1. Ag1 Ca6 Pt1 [Amm2], [010] axis strained uniaxially by +0.75%: HSE12+SOC density of states within about 0.2 eV of the Fermi level 0.549 states/eV per atom, energy relative to the unstrained cell 0.141 meV/atom, uniaxial stress, positive in tension 0.162 GPa
2. Ti3Si [Pm-3n], on the lattice of V3Si: DFT-r2SCAN theoretical band gap 0.00 eV
3. Cu2 Ge3 O8 [C2/m]: PET-OMat-S (machine-learned potential) (remark: not the ground state) shear modulus (Hill average) 63.50 GPa, Young's modulus (Hill average) 164.2 GPa, highest zone-centre vibration of the computed cell 673.0 cm⁻¹, Poisson's ratio (Hill average) 0.293, longitudinal speed of sound in a polycrystal 6.216 km/s, transverse speed of sound in a polycrystal 3.366 km/s
4. Au1 Zn5 [P-62m], pressure: 10 GPa: r2SCAN+SOC volume 13.4 Å³/atom
5. In4Al3GaO12 [P-1]: B3LYP theoretical smallest direct gap 4.128 eV
6. Fe4Al3Si [P4/mmm]: DFT (LDA) net magnetic moment 0.16 μB/atom
7. Cl3 Cs2 I3 Te1 [Fmm2]: DFT-r2SCAN volume 40.7 Å³/atom
8. Ge1 Nb2 Sc2 Sn1 [Imma]: AM05 (remark: doubtful: it includes the strain energy of another functional's geometry) energy of mixing from ScNbGe and ScNbSn in the P4/nmm structure 22.85 meV/atom
9. Hf1 Mg1 Sc1 [P4/nmm]: r2SCAN-L theoretical band gap 0.00 eV
10. Au2 Pd3 Y1 [Cmmm]: r2SCAN+SOC volume 18.6 Å³/atom
11. Ag1 Co1 Sn4 [P4/mmm], lattice parameters set to CoCuSn4 values: HSE03 (remark: without LO-TO splitting) highest zone-center phonon frequency 201 cm-1
12. Ge1 Pt3 Si2 Ti1 Zr2 [Imm2]: DFT-HSE06 mean distance from Zr to its 4 nearest neighbours 2.649 Å
13. CuPt-ordered InAlP2 [R3m], pressure: 4 GPa: DFT-r2SCAN change in volume -4.515 %
14. Na2AcYS4 [P2/m]: DFT-HSE06 theoretical band gap 3.41 eV
15. KHI2 [R-3m]: WC (remark: without LO-TO splitting) highest zone-center phonon frequency 888 cm-1
16. Co3 Mn2 Ru1 Sn2 [Fmmm]: AM05 (remark: doubtful: it includes the strain energy of another functional's geometry) formation energy 0.00 eV/atom
17. Al1 Rh2 Ti1 [P4/mmm]: DFT-HSE06 (remark: without LO-TO splitting) highest zone-center phonon frequency 372 cm-1
18. La3 S1 Te2 [P-3m1], pressure: 6 GPa: SCAN+rVV10 volume 28.4 Å³/atom
19. Ba1 Co2 Si2 [I4/mmm]: PET-OMat-S (machine-learned potential) volume 19.0 Å³/atom
20. Ta2VCN2 [Ama2]: DFT-r2SCAN formation energy -0.92 eV/atom
21. Co5 Pd1 [P-3m1]: DFT-r2SCAN volume 11.6 Å³/atom
22. Ag3 Sb11 [Cm]: TM theoretical smallest direct gap 0.519 eV
23. Cd1 Cs1 O4 Rb1 Zn2 [Cm]: DFT-PBEsol lowest optical phonon at the zone centre (negative if imaginary) 36.70 cm⁻¹, mean electronic relative permittivity 4.271, long-wavelength refractive index (mean over directions) 2.067
24. eta-AuSn4 [Ccce]: HISS+SOC volume 24.9 Å³/atom; vs observed: AuSn4 (Aea2): volume 24.84 Å³/atom (diffraction)